Calculated properties

Crystal & Symmetry & Case & Functional & Remark & Result & expt. \\
\hline
pyrite-type PbO$_{2}$ & - & Ga$_\text{Pb}$, 1 in 8 & LDA & - & net spin moment of the cell 1.031 μB; largest spin moment on one atom 0.135 μB & - \\
Hf3ZrBi2P2 & P3m1 & Sb substituting for Bi (next to 6 Hf), 25% Sb & r2SCAN & - & density of states within about 0.4 eV of the Fermi level 0.295 states/eV per atom & - \\
PtPdSn4 & P4/mmm & Au substituting for Pt, 1 in 4 & HSE06 & - & density of states within about 0.4 eV of the Fermi level 0.320 states/eV per atom & - \\
AgCu2 & Cm & - & HSE06 & - & density of states within about 0.4 eV of the Fermi level 0.234 states/eV per atom & - \\
(10-10)-oriented SrNiO$_{3}$ surface & P6$_{3}$mc & 9.3 Å film & PBEsol & - & electron affinity 3.1 eV & - \\
Ti4C3Bi & R-3m & neutral Bi vacancy, 32-atom cell & HSE06 & doubtful: the average over energy may be far from the value at the Fermi level itself, and can even change the other way & density of states within about 0.4 eV of the Fermi level 0.414 states/eV per atom & - \\
Sr$_{2}$Zn$_{3}$O$_{5}$ & - & slab model of the (010) surface, about 8 Å thick (on the ordered crystal's own axes), with Mg for the outermost Zn & PBEsol & - & electron affinity 2.5 eV & - \\
(10-11)-oriented AlB2-type VB$_{2}$ surface & P6/mmm & 7.8 Å film & HSE06 & - & computed band gap 0.0 eV & bulk VB2 (P6/mmm): band gap 0 eV (a metal, no gap) \\
CdO & Fm-3m & (001) surface, 21.2 Å film & HSE06 & doubtful: this k-mesh is coarse for a metal & ionization energy 5.5 eV & - \\
MoInO4 & Cmmm & (010) surface, 6.8 Å film & GAM & doubtful: it includes the strain energy of another functional's geometry & surface energy 0.4 J/m² & - \\
Ga$_{6}$P$_{2}$As$_{3}$Sb & Cm & - & HSE06 & - & computed band gap 1.1 eV & - \\
TaW7 & P4/mmm & Pb substituting for Ta, 1 in 4 & r2SCAN+rVV10 & - & density of states within about 0.4 eV of the Fermi level 0.378 states/eV per atom & - \\
Ca$_{2}$LaBiO$_{6}$ & R-3 & S$_\text{O}$, 16.7% S & PBEsol & doubtful & computed widest gap near the Fermi level 2.131 eV & - \\
c-Hf$_{3}$N$_{4}$ & - & Pd$_\text{Hf}$, 4.17% Pd & r2SCAN & - & net spin moment of the cell 0.000 μB; largest spin moment on one atom 0.003 μB & - \\
NiAu2Sb6 & P-31m & (11-20) surface, 10.2 Å film & optB88-vdW & - & work function 4.7 eV & - \\
(010)-oriented InGa$_{2}$As$_{2}$Sb surface & Cm & 10.5 Å film & optPBE-vdW & - & electron affinity 4.2 eV & - \\
Mg$_{2}$VI$_{6}$ & P-31m & - & rVV10 & - & formation energy -1.2 eV per atom & - \\
(010)-oriented HgZnSe$_{2}$ surface & Cm & 8.3 Å film & r2SCAN+rVV10 & - & electron affinity 4.4 eV & - \\
MgAuP & P3m1 & - & PBEsol & - & formation energy -0.4 eV per atom & - \\
pyrochlore La$_{2}$Ir$_{2}$O$_{7}$ & - & S$_\text{O}$ (next to 4 La), 1 in 28 & r2SCAN & - & substitution energy 6.9 eV & - \\
Cd$_{5}$Sn$_{3}$Se$_{8}$ & R-3m & - & r2SCAN & - & density of states within about 0.4 eV of the Fermi level 0.141 states/eV per atom & - \\
TaNb2Mo5C8 & Pm & - & PBEsol & - & formation energy -0.2 eV per atom & - \\
CdGeBr$_{4}$ & C2/m & freestanding sheet, 2 layers & r2SCAN+rVV10 & - & ionization energy 6.7 eV & - \\
(11-20)-oriented Sc$_{2}$AsSb surface & R-3m & 3.9 Å film & HSE06 & - & computed band gap 1.3 eV & - \\